Computed values

TiTaCN (space group P31m), on the lattice of VTaCN
functional: SOGGA
calculated bandgap energy: 0.0 eV

InAl3P3Sb (space group P3m1)
functional: MACE-MPA-0 (machine-learned potential)
volume: 24 A^3/atom

Ba2CoIr3As4 (space group C222)
functional: PBEsol+SOC
remark: doubtful: it includes the strain energy of another functional's geometry
BaIr2As2–BaCo2As2 mixing energy (I4/mmm endmembers as reference): 7.414 meV atom⁻¹

SrIrCuZn (space group R3m), uniaxially strained by -1.5% along [1-100]
functional: r2SCAN
remark: without LO-TO splitting
highest Γ-point phonon frequency: 251 cm^-1

ZrSnO4 (space group I4_1/amd)
functional: r2SCAN
volume: 13 A^3/atom

Pb2Ge2STe3 (space group R3m), under biaxial strain of +3.6% in the (0001) plane, other dimensions fixed
functional: r2SCAN
lowest zone-center optical phonon frequency (negative if imaginary): 13.50 cm^-1

BiYF6 (space group Fm-3m)
functional: PBEsol
ΔEf: -3.2 eV/atom

BaNi2P2 (space group I4/mmm)
functional: HSE06
lowest zone-center optical phonon frequency (negative if imaginary): -82.27 cm^-1

CoZn5 (space group R32)
functional: PBEsol+DMFT
maximum long-time d-shell magnetic moment in the paramagnetic phase: 0.223 μ_B
instantaneous d-shell moment (maximum over sites): 1.308 μ_B
mass enhancement m*/m: 1.341

LaIBr2 (space group Cmc2_1), uniaxially strained by +2% along [100]
functional: CHGNet 0.3.0+D3(BJ) (machine-learned potential)
remark: doubtful: it relaxed to a cell whose proportions differ from the given one's by over 8%
volume: 32 A^3/atom

Ag2CuSbTe4 (space group I-42m)
functional: r2SCAN
lattice parameter a: 6.230 Å
cell length c: 12.91 Å
volumetric mass density: 6.041 g/cm^3
average nearest-neighbor distance: 2.656 Å
minimum distance from Cu to its nearest neighbors: 2.577 Å
maximum distance from Cu to its first-shell neighbors: 2.577 Å

RbK2NaBr4 (space group P2/m), +3% (001) biaxial strain
functional: r²SCAN+D3(BJ)-ATM
strain energy Es: 4.176 meV atom⁻¹
mean in-plane stress σ∥ (positive = tensile): 0.629 GPa

ordered Mg0.2Zn0.8O (space group R3m)
functional: r2SCAN
me*: 0.23 m0

ε-InSe (space group P-6m2), +1% uniaxial strain along [11-20]
functional: r²SCAN+D3(BJ)
remark: without LO-TO splitting
highest Γ-point phonon frequency: 227 cm^-1
experimental value: unstrained InSe (P-6m2): highest zone-centre phonon = 226 cm⁻¹ (Raman scattering)

HfZrGeN (space group P-6m2)
functional: HSE06
density of electronic states g(E) within roughly 0.2 eV on either side of the Fermi level: 0.349 states/eV per atom

cinnabar (HgS) (space group P3_221)
functional: PET-OMat-S+D3(BJ) (machine-learned potential)
volume: 24 A^3/atom
experimental value: volume = 23.55 Å³/atom (diffraction)

Mn2As (space group P4/nmm), uniaxially strained by +1% along [100]
functional: r2SCAN
calculated bandgap energy: 0.0 eV

YPtSn (space group P63mc)
functional: HSE06
volume: 22 A^3/atom

TaIr5 (space group Cmmm), under biaxial strain of +1.5% in the (001) plane, other dimensions fixed
functional: HSE06
lowest zone-center optical phonon frequency (negative if imaginary): 109.5 cm^-1

Mg5ZnTe6 (space group P-31m), uniaxially strained by +2% along [0001]
functional: SG4
strain energy Es: 2.371 meV atom⁻¹
stress along the uniaxial loading direction (positive for tension): 1.384 GPa

Hf5ZrRh4Cu2 (space group I4/mmm)
functional: OFR2
ΔEf: -0.6 eV/atom

Hf2Ta3Pt (space group R-3m)
functional: PBEsol
volume: 19 A^3/atom

Zr2RuCo3 (space group R-3m)
functional: HISS
incompressibility: 206 GPa

Mo3S3Se2Te (space group P3m1)
functional: HSE06
calculated bandgap energy: 0.0 eV